Calculated properties

Calculations on sphalerite-type CdTe (+2% biaxial strain in the (111) plane) with PBE yield a cell volume per atom of 37.2 Å^3/atom. As measured, unstrained CdTe (F-43m) has a volume of 34.01 Å³/atom (diffraction).